cesium gold iodide Cs<sub>3</sub>AuI<sub>2</sub> [P-3m1]
functional: r²SCAN
lightest principal electron mass: 0.31 m_0
heaviest principal electron mass: 0.90 m_0
energy of the next band above the CBM at the same k-point, relative to the CBM: 0.41 eV
minimum CB to CB+1 separation ΔE<sub>min</sub> around the CBM: 0.32 eV
abs(E<sub>c</sub>↑ − E<sub>c</sub>↓): 0.00 eV
lowest hole effective mass in any crystal direction: 2.34 m_0

PdPtCu intermetallic [P3m1]
functional: r²SCAN
density: 14.39 g/cm^3
energy relative to the most stable decomposition products: 26 meV/atom
cohesive energy of the solid: 4.66 eV per atom
DOS(E<sub>F</sub>): 1.05 per eV per atom

Ti6Sn2C5 [P-3m1]
functional: r²SCAN
V/N: 13 Å3/atom

iridium manganese silicide Ir<sub>2</sub>MnSi [I4/mmm]
functional: r²SCAN
formation energy per atom: -0.5 eV per atom

sodium beryllium zinc phosphide Na<sub>3</sub>Be<sub>2</sub>ZnP<sub>3</sub> [P-62m]
functional: r²SCAN
V/N: 18 Å3/atom

Cu16 Nb6 O48 Ta9 W1 [C2]
functional: r²SCAN
V/N: 14 Å3/atom

bismuth germanate (Bi<sub>4</sub>Ge<sub>3</sub>O<sub>12</sub>) [I-43d], neutral oxygen vacancy, oxygen chemical potential at its upper limit
functional: HSE06
defect formation energy: 3.4 eV

cadmium platinum selenide Cd<sub>21</sub>PtSe<sub>22</sub> [P-1], (011) face
functional: r²SCAN
remark: perhaps lowered by a distortion
surface energy: 0.3 J m⁻²

YAg<sub>3</sub> intermetallic [I4/mmm]
functional: r²SCAN
V/N: 20 Å3/atom

cubic calcium fluoride
functional: r2SCAN+rVV10
V/N: 13 Å3/atom
measured: volume 13.58 Å³/atom (diffraction)

Co<sub>2</sub>Ni intermetallic [Pnma]
functional: r²SCAN
largest local moment: 2.01 Bohr magnetons
net magnetization: 1.60 T
magnitude of the spin polarisation P at the Fermi energy: 68 %
energetic preference for ferromagnetism over the lowest-lying alternative ordering: 161 meV per magnetic atom

hafnium gold aluminum nitride Hf<sub>4</sub>Au<sub>3</sub>AlN<sub>2</sub> [P-3m1]
functional: r²SCAN
formation energy per atom: -1.0 eV per atom